formula; space group; functional; volume per atom [A^3/atom]; measured
AlSiCN; #29; DFT-r2SCAN; 10.4; -
LaRhGa₄; #51; DFT-r2SCAN; 18.9; -
Cd₂SnGeP₄; #82; DFT-r2SCAN; 24.0; -
NaLiAs2S4; P1; r2SCAN+rVV10; 21.2; -
Na₂MgSi₃O₈; #4; DFT-HSE06; 13.0; -
Ti4MnBi2; I4/mcm; r2SCAN+rVV10; 19.7; -
SiS₂; #14; r2SCAN+rVV10; 24.4; SiS2 (I-42d): volume = 21.34 Å³/atom (diffraction)
KMgSb; P4/nmm; DFT-r2SCAN; 31.9; volume = 31.65 Å³/atom (diffraction)
(C₄H₃O₂N₂F)(C₂H₃OF₃); #4; r2SCAN+rVV10; 9.6; volume = 10.18 Å³/atom (150 K, diffraction)
W₆Ni₇; #166; DFT-r2SCAN; 12.7; -
SrPd₂Bi₂; #11; DFT-r2SCAN; 25.6; -
Au₃Al; #59; DFT-r2SCAN; 16.8; -
TiSnO4; P-421m; DFT-HSE06; 11.2; -
Ti₃GeO₈; #10; HSEsol; 9.8; -
LaIrGe; #109; DFT-r2SCAN; 22.7; -
Mn₃Co₈Si₅; #221; DFT-r2SCAN; 10.8; -